Simulation summary

According to r2SCAN+D3, spinel ZnGa₂O₄ (Fd3̄m) (remark: without LO-TO splitting) has a highest zone-center phonon frequency of 717 cm⁻¹. When it is measured, the highest zone-centre phonon is 714 cm⁻¹ (Raman).
According to SCAN, ZB InP has a TO phonon at Γ of 299 cm⁻¹. As measured, it has a zone-centre TO phonon of 307 cm⁻¹ (300 K).
According to r2SCAN0, galaxite (MnAl₂O₄) has a calculated least direct gap of 5.95 eV.
According to BEEF-vdW, ZnS2 (Pa-3) has a volume of 18.4 Å³ per atom.
At the r2SCAN+D3 level, Fe1 Ti1 (Pm3̄m) shows an isotropic shear modulus of 121 GPa, an isotropic Young's modulus of 305 GPa, an isotropic Poisson's ratio of 0.262, an elastic constant C11 of 439 GPa, an elastic constant C12 of 101 GPa and an elastic constant C13 of 101 GPa. When it is measured, the C11 is 310 GPa (B2 (CsCl type), ultrasonic resonance and velocity) and the C12 is 86 GPa (B2 (CsCl type), ultrasonic resonance and velocity).
At the r2SCAN0 level, monoclinic Ga₂S₃ (Cc) shows a calculated least direct gap of 4.02 eV. In the lab, it shows a band gap of 3.2 eV.
According to LAK, Ba2 Cu3 O7 Y1 (Pmmm) (remark: the same as without the splitting, since it is a metal in LAK) has a highest phonon at Γ with LO-TO splitting of 567 cm⁻¹.
According to BEEF-vdW, LiCrGe₂O₆ pyroxene has an elastic constant C33 of 146 GPa, an elastic constant C44 of 55.6 GPa and an elastic constant C66 of 63.9 GPa.
At the revTPSS level, Cd1 Ge2 Na2 Se6 (Cc) shows a lattice constant a of 7.712 Å, a lattice constant b of 13.317 Å, a lattice constant c of 12.199 Å and a cell angle β of 98.97 degrees.
At the GLLB-SC level, K3 Na1 Se8 Sn3 (P4/nbm) (geometry from r2SCAN plus rVV10 nonlocal correlation) shows a calculated band gap of 2.94 eV. As measured, K3 Na1 Se8 Sn3 (tetragonal) has a band gap of 2.2 eV.
At the DFT-r2SCAN level, Cr2 Mg1 O4 (Cmcm) shows an isotropic Young's modulus of 271 GPa, an elastic constant C11 of 398 GPa, an elastic constant C12 of 123 GPa, an elastic constant C13 of 78.0 GPa and an elastic constant C44 of 133 GPa.
At the RPBE level, Ca2Ta2O7 (C2) shows a volume of 13.6 Å³ per atom. Measurements on Ca2Ta2O7 (Fd-3m) find a volume of 12.67 Å³/atom (diffraction).